Simulation summary

PBEsol run on BeZnS2 in Pmn21 (remark: without LO-TO splitting) finished: maximum zone-center phonon frequency (no LO-TO splitting) = 588 cm^-1
PBEsol run on rhombohedral NiB4 in R-3m, #166 finished: lowest q = 0 optical phonon frequency ν_opt (minus sign if imaginary) = 291.1 cm^-1
r²SCAN+rVV10 run on TiGeS2Se2 in P-3m1 finished: c33 = 37.24 GPa, c44 = 8.92 GPa, Voigt-Reuss-Hill Poisson ratio ν_VRH = 0.251
DD-PBE0 run on hexagonal YTlSe2 in P63/mmc, #194, -1% biaxial strain in the (0001) plane finished: calculated smallest valence-to-conduction band gap at the same k-point = 2.962 eV
PBEsol run on zincblende beryllium selenide finished: calculated smallest valence-to-conduction band gap at the same k-point = 4.249 eV; vs observed: smallest direct gap 5.5 eV (zincblende, direct gap at zone centre)
r2SCAN run on Ti3Mo3IrCu in R3 finished: atomic volume = 15.1 A^3/atom
PBEsol run on orthorhombic Hf2ZrMoSi2 in Fmm2, #42 finished: aggregate compressional wave velocity V_P = 5.626 km/s, transverse wave speed c_T in a polycrystalline solid = 3.320 km/s, θ_D from elastic constants = 424.6 K
PET-OMat-S (machine-learned potential) run on tetragonal Ti4IrZn3 in P4/mmm, #123 finished: formation enthalpy = -0.37 eV/atom
PBEsol run on tetragonal CaScTaCu2 in I-4m2, #119 (remark: doubtful: two programs disagree under PBEsol) finished: N(E) within ~0.2 eV of E_F = 1.298 states/eV per atom, directionally averaged bare plasma frequency = 2.215 eV, Drude plasma frequency for light polarized in the basal plane = 2.333 eV, intraband plasma energy for polarisation parallel to the c axis = 1.958 eV, directionally averaged resistivity–mean free path product = 19.59 10⁻¹⁶ Ω m², ρλ figure of merit for basal-plane transport = 18.96 10⁻¹⁶ Ω m²
PET-MAD-S 1.6 (machine-learned potential) run on AlBAsSb in Pmm2, +1% biaxial strain in the (001) plane finished: E(ε) − E(0) = 1.591 meV per atom, average in-plane stress (tensile positive) = 1.221 GPa
vdW-DF2 run on rhombohedral Ba2CuO2Br in R-3m, #166 finished: atomic volume = 27.9 A^3/atom; vs observed: volume 25.94 Å³/atom (diffraction)
vdW-DF2 run on rhombohedral LaAgGa2 in R-3m, #166 finished: N(E) within ~0.2 eV of E_F = 0.547 states/eV per atom, average Fermi velocity = 4.647 10⁵ m/s, directionally averaged bare plasma frequency = 3.818 eV, Drude plasma frequency for light polarized in the basal plane = 3.899 eV, intraband plasma energy for polarisation parallel to the c axis = 3.652 eV, directionally averaged resistivity–mean free path product = 17.70 10⁻¹⁶ Ω m²
LDA run on AgAlSnTe3S in P1 (remark: doubtful) finished: effective mass of electrons = 0.15 m_e
LDA run on triclinic Ca2LaRuO6 in P-1, #2 (remark: not the ground state; doubtful: it includes the strain energy of another functional's geometry) finished: formation enthalpy = -2.71 eV/atom
r²SCAN+D4 run on Ga4BAs4Sb in R3m finished: atomic volume = 21.9 A^3/atom
r2SCAN run on rhombohedral nickel metasilicate (NiSiO3) in R-3, #148, -1.5% uniaxial strain along [0001] finished: atomic volume = 8.6 A^3/atom
r2SCAN run on Be2ZnCdSe4 in I-4 finished: effective mass of electrons = 0.19 m_e
PET-OMat-S (machine-learned potential) run on monoclinic Ag3NbS2Te2 in C2, #5 finished: bulk modulus B_0 = 42 GPa
PBEsol run on monoclinic barium disilicide (BaSi2) in C2/m, #12 finished: atomic volume = 24.5 A^3/atom; vs observed: BaSi2 (P-3m1): volume 25.20 Å³/atom (diffraction)
PBEsol+SOC run on tetragonal Mn2Rh2BiSb in P-4m2, #115 finished: magnetic moment per atom = 1.17 μB per atom
LDA run on Au4Si in I-42m finished: atomic volume = 17.2 A^3/atom
r²SCAN+rVV10 run on rhombohedral LaGaIn2O6 in R-3, #148 (remark: doubtful) finished: directionally averaged hole effective mass (harmonic mean) = 1.799 m_e
AM05+SOC run on rhombohedral SrVF6 in R-3m, #166, on the lattice of BaVF6 finished: calculated E_gap = 0.00 eV
PBEsol run on tetragonal PtV2Si2 in P4/mbm, #127 finished: c33 = 238.6 GPa, c44 = 139.0 GPa, Voigt-Reuss-Hill Poisson ratio ν_VRH = 0.282, aggregate compressional wave velocity V_P = 6.282 km/s, transverse wave speed c_T in a polycrystalline solid = 3.463 km/s, θ_D from elastic constants = 485.9 K
PBEsol run on La3Tl2Zn in P-3m1 finished: atomic volume = 28.7 A^3/atom
mBEEF run on tetragonal barium selenate (BaSeO4) in I41/amd, #141 finished: calculated E_gap = 4.57 eV
SCAN+rVV10 run on tetragonal silver gallium oxide (AgGaO2) in I-42d, #122 finished: atomic volume = 13.4 A^3/atom; vs observed: AgGaO2 (Pna21): volume 13.59 Å³/atom (293 K, diffraction)
PET-MAD-S 1.6 (machine-learned potential) run on tetragonal BaCdIn3 in I-4m2, #119, +2% uniaxial strain along [100] finished: atomic volume = 29.6 A^3/atom
PBEsol run on tetragonal Hf2RhNi in P4/mmm, #123 (remark: without LO-TO splitting) finished: maximum zone-center phonon frequency (no LO-TO splitting) = 167 cm^-1
HSEsol run on monoclinic RuCo2Ni2 in C2/m, #12 (remark: doubtful) finished: atomic volume = 11.6 A^3/atom
r2SCAN run on trigonal Ag2In3 in P-3m1, #164 (remark: without LO-TO splitting) finished: maximum zone-center phonon frequency (no LO-TO splitting) = 132 cm^-1
SevenNet-l3i5 (machine-learned potential) run on Sn3Ge4S3Se4 in R3m finished: lowest q = 0 optical phonon frequency ν_opt (minus sign if imaginary) = 23.85 cm^-1